DFT results

Formula; Symmetry; Case; Theory; Remark; Result; lab value
hexagonal perovskite BaNiO3; -; molybdenum replacing nickel, 25% Mo; MN15; -; "theoretical widest band gap in the vicinity of the Fermi level 4.527 eV; theoretical energy of the lowest unoccupied state relative to the highest occupied state 4.527 eV; net magnetic moment of the simulation cell (spin only) 2 μB; maximum site-projected spin moment 1.531 μB"; -
zinc-blende InAs; F-43m; Re substituting for In, 1 in 16; HSE06; doubtful; theoretical widest band gap in the vicinity of the Fermi level 0.267 eV; undoped InAs (F-43m): band gap = 0.36 eV
MgCd5STe5; P3m1; neutral vacant tellurium site (site 4 of 5), 36-atom cell; HSE06; -; "theoretical widest band gap in the vicinity of the Fermi level 1.313 eV; theoretical energy of the lowest unoccupied state relative to the highest occupied state 1.313 eV"; -
Sc2VAlO6; R3; zinc replacing aluminum, 1 in 4; HSEsol; doubtful: the run may have ended in a false, metastable or unconverged electronic or spin state; "theoretical widest band gap in the vicinity of the Fermi level 1.746 eV; theoretical energy of the lowest unoccupied state relative to the highest occupied state 0.000 eV; maximum site-projected spin moment 1.603 μB"; -
thortveitite (Sc2Si2O7); C2/m; chromium replacing silicon, 1 in 8; HSE06; -; "theoretical widest band gap in the vicinity of the Fermi level 3.986 eV; theoretical energy of the lowest unoccupied state relative to the highest occupied state 3.986 eV; net magnetic moment of the simulation cell (spin only) 2 μB"; -
Ba2In2O5; C2/m; -; mBEEF; -; "theoretical widest band gap in the vicinity of the Fermi level 2.426 eV; theoretical energy of the lowest unoccupied state relative to the highest occupied state 2.426 eV"; Ba2In2O5 (Ima2): optical gap = 2.94 eV (at an unstated temperature, by diffuse reflectance spectroscopy, on a polycrystal)
Ni2GeO4; Fd-3m; Sc substituting for Ni, 1 in 8; PBE0; doubtful: the moment doesn't fit the electron count, so bands are partly filled on this k-mesh; "theoretical widest band gap in the vicinity of the Fermi level 3.574 eV; theoretical energy of the lowest unoccupied state relative to the highest occupied state 0.000 eV; net magnetic moment of the simulation cell (spin only) 13.5 μB; maximum site-projected spin moment 1.742 μB"; -
Si-I; -; iron on a lattice site, 1 in 32; HSE06; -; "theoretical widest band gap in the vicinity of the Fermi level 1.177 eV; theoretical energy of the lowest unoccupied state relative to the highest occupied state 1.177 eV"; undoped Si (crystalline, Fd-3m): band gap = 1.1 eV